Simulation summary

| Crystal | Space group | Theory | Remark | Result | experimental value |
|---|---|---|---|---|---|
| FePd3Ni3Al | P-4m2 | PET-OMat-S (machine-learned potential) | - | elastic constant C44 91.24 GPa | - |
| Fe | Fm3̄m, No. 225 | r2SCAN meta-GGA | doubtful | elastic constant C44 277.1 GPa; Poisson's ratio (Hill average) 0.251; longitudinal speed of sound in a polycrystal 7.824 km/s; transverse speed of sound in a polycrystal 4.511 km/s; elastic Debye temperature 693.9 K | Fe (Im-3m): Debye temperature = 470 K (compiled low-temperature limit); Fe (bcc, Im-3m): Poisson's ratio = 0.288 (polycrystal), longitudinal speed of sound = 5800 m/s, or 5.8 km/s; Fe (α, Im-3m): transverse speed of sound = 3.24 km/s (298 K) |
| WRu11 | R32 | PET-MAD-S 1.6 (machine-learned potential) | - | elastic constant C44 124.6 GPa | - |
| Fe11Ni | P-6m2 | PET-OMat-S (machine-learned potential) | - | elastic constant C44 103.2 GPa | - |